A neutral Ga vacancy in RbGaP (space group C2/m) (supercell size: 36 atoms) was studied in r²SCAN+D4 (remark: doubtful), where its cell spin magnetic moment equals 0.500 μ_B and its largest local magnetic moment (spin contribution) equals 0.122 μ_B.
Within r2SCAN, LiUN2 (space group I41/amd) is found to have a volume per atom of 13.3 Å^3/atom. As measured, it has a volume of 13.31 Å³/atom (diffraction).
A two-dimensional structure of TiMn2S6 was studied in PBEsol, where its E_vac − EF equals 5.70 eV.
The (110) surface of MgAg2TeSe4 (space group Imma) (13.9 Å film) was studied in HSE06 (remark: doubtful: it includes the strain energy of another functional's geometry), where its surface energy per unit area equals 0.24 J/m2.